DFT results

formula	space group	case	measured	theory	remark	result
Ni3PdGe2Si2	Pm	-	-	RPBE	-	mean density of states in a window of roughly ±0.4 eV centred on EF 0.340 states/eV per atom; energy relative to the composition-weighted average of Ni2GeSi and Pd2GeSi in their Pmc21 forms 17.83 meV/atom
dhcp Ag	-	(0001) surface, 16.5 Å film	Ag (Fm-3m): mean surface energy 1.1 J/m² (at the melting point)	LDA (VWN)	doubtful: it includes the strain energy of another functional's geometry	surface formation energy 1.15 J/m2
O2Ru	#136	(001) surface, 6.2 Å film	O2Ru (P42/mnm): work function 5 eV (approximate, electrode)	GGA-PBE	-	electron work function 4.44 eV
CrB-type CaSi	-	(100) surface, 6.7 Å film	-	r²SCAN	-	electron work function 3.63 eV
GeSi2C3	P3m1	neutral C vacancy (next to 1 Ge and 3 Si), 24-atom cell	-	LDA	doubtful	theoretical max. energy gap near EF 0.508 eV
cubic RuSe2	-	-	optical gap 1.0 eV (300 K, direct)	HSE03	-	theoretical band-gap energy 0.88 eV
Al5GaSb6	#8	V_Sb^0 (site 6 of 6), 36-atom cell, from the pure elements	-	GGA-PBEsol	doubtful	formation energy E_f 3.17 eV
Al3Mg	#65	Al_Mg^0, 32-atom cell	-	r²SCAN	doubtful: the k-mesh, or the interpolation on it, may be too coarse	mean density of states in a window of roughly ±0.4 eV centred on EF 0.322 states/eV per atom
Si4TaTi	#38	-	-	GGA-PBEsol	-	V/N 14.2 A^3/atom
H2Mg2O3	#164	-	-	r2SCAN+D3(BJ)	-	cell length a 3.034 Å; unit cell dimension c 7.216 Å; density ρ 2.846 g/cm3; mean nearest-neighbour distance 1.436 Å; mean interlayer d-spacing 7.216 Å
Ga6SSe2Te3	-	2D sheet	-	PET-OMAD-S (machine-learned potential)	-	maximum zone-centre vibrational frequency of the computational cell 293.5 cm^-1
PtPd5Si3	Amm2	(010) surface, 11.1 Å film	-	r²SCAN	-	surface formation energy 1.55 J/m2
BeSiP2	R3m	(11-20) surface, 7.2 Å film	-	PBE+D3	-	ionisation energy 5.36 eV
zinc-blende GaAs	F-43m	(110) surface, 18.4 Å film	ionisation energy 5.47 eV ((110) face)	GGA-PBE	-	ionisation energy 4.88 eV
Cu2NiZn	#123	Zn_Ni^0, 32-atom cell, from the pure elements	-	r²SCAN	-	formation energy E_f 0.33 eV
orthorhombic CaCl2	#58	Te_Cl, 1 in 16	undoped CaCl2 (Pnnm): band gap 10.5 eV (single crystal, XPS and quantum yield)	rSCAN	-	theoretical max. energy gap near EF 3.001 eV; theoretical E_gap (HOMO-LUMO) 1.106 eV
SeSiZn3	#156	-	-	LDA	-	V/N 18.1 A^3/atom
AlN2Sc	#166	N_i^0, 32-atom cell, from the pure elements	-	GGA-PBE	doubtful	formation energy E_f 3.48 eV
InN3Sc2	#71	(010) surface, 4.6 Å film	-	r²SCAN	-	EA 2.33 eV
rhombohedral F3Ga	-	(10-10) surface, 5.7 Å film	-	HSE06@PBE	-	ionisation energy 11.62 eV
C5Ge3Pb3Si4Sn	#6	-	-	LDA	doubtful: it includes the strain energy of another functional's geometry	energy relative to the composition-weighted average of Sn4Si4C5Ge3 and Pb4Si4C5Ge3 in their Pm forms -8.766 meV/atom
As4Ga2In3P	#8	Pb_In (next to 1 As and 3 P), 1 in 9	-	GGA-PBEsol	-	cell length a 7.260 Å; b 4.190 Å; unit cell dimension c 17.18 Å; ⟨dNN⟩ (dopant site, 4-fold coordination) 2.695 Å; atomic volume change ΔΩ/Ω0 1.489 %
AlAsInP	#160	As_In^0, 28-atom cell, from the pure elements	-	MACE-MPA-0+D3(BJ) (machine-learned potential)	-	formation energy E_f 1.11 eV
2H-VTe2	P63/mmc	sheet, 4 layers	-	r²SCAN	-	magnetic moment per atom 0.33 μ_B/atom